DFT results

Formula	Symmetry	System	Functional	Remark	Computed band-gap energy [eV]	experiment
K2Sb2STe2Se	P1, No. 1	-	AM05	-	0.98	-
VAu	Pmma	on the lattice of VPt	DFT-LDA	-	0.00	-
ScGa2Al2N5	R3m, No. 160	+1% equibiaxial strain in (0001)	rev-vdW-DF2	-	2.51	-
VNbWC3	I4mm, No. 107	uniaxially strained by +0.5% along [100]	SCAN+rVV10	-	0.00	-
Ti2Ge	P-62m	-	r2SCAN+SOC	-	0.00	-
Sr2Ag3	Immm, No. 71	lattice fixed to that of Sr2Pd3	optB86b-vdW	-	0.00	-
Ta3ZrW2	P4/mmm, No. 123	uniaxially strained by +3% along [001]	r²SCAN	-	0.00	-
Ga2Al4N5P	P3m1, No. 156	-	r2SCAN+rVV10	-	0.00	-
zinc blende GaSb	-	-	HSE	-	0.80	band gap 0.72 eV (cubic, 300 K)
ScPO4	P2/c	-	GGA-PBEsol	-	3.39	ScPO4 (I41/amd): band gap 7.2 eV
Cu4ZnAl	C2/m, No. 12	under biaxial strain of +1.5% in the (100) plane, other dimensions fixed	HSE	-	0.00	-
V4CrFe	P4/mmm	-1% biaxial strain in the (001) plane	HSE	-	0.00	-
BiAlO3	P4mm	-	CAM-B3LYP	-	5.76	-
HfTi2C	Cmmm, No. 65	-	LAK	-	0.00	-
wurtzite AlN	P6_3mc, No. 186	-	N12	-	4.50	band gap 6.02 eV
cubic CaZrF6	Fm-3m, No. 225	+2.4% equibiaxial strain in (001)	HSE	-	9.08	-
GaB2N2P	I-4m2, No. 119	P = 3 GPa	r²SCAN	-	1.19	-
BeZnTeS	Pm, No. 6	-	HSE	-	2.09	-
BaCu3O4	Cmmm, No. 65	uniaxially strained by +3% along [001]	HSE	doubtful	2.64	-
ordered Zn0.25Mg0.75	P-6m2, No. 187	-	HSE	-	0.00	-
Ni2AuCu	C2/m	-	HISS	-	0.00	-
InTe	Fm-3m, No. 225	uniaxially strained by -2% along [111]	HSE	-	0.00	unstrained InTe (I4/mcm): band gap 0.22 eV (polycrystal, optical absorption)
ordered InAs0.8P0.2	Imm2, No. 44	-	HSEsol	-	0.60	-
Ca2InSbO6	C2/m	-	optPBE-vdW	-	1.90	Ca2InSbO6 (P21/c): band gap 4.5 eV (powder, diffuse reflectance)
NbRhSn	F-43m	-	HSE	-	1.33	-
TaN	P-62m, No. 189	P = 2 GPa	HSE	-	0.00	TaN (ε, hexagonal, P-62m) at ambient pressure: band gap 0 eV (a metal, no gap)
ordered Sc0.5In0.5N	I4_1/amd, No. 141	under biaxial strain of +1.5% in the (001) plane, other dimensions fixed	MN15	-	3.87	-
Mg6Te5S	Pm	-	PBEsol+D3	-	1.93	-
PbB2S3F2	P31m, No. 157	-	rVV10	-	2.85	-
CaPdAl6	P4/mmm, No. 123	-0.8% equibiaxial strain in (001)	HISS	-	0.00	-
Be2HgZnTe4	P3m1	-	MGGAC	-	1.71	-
La2CuAl	Pmm2, No. 25	-	r²SCAN	-	0.00	-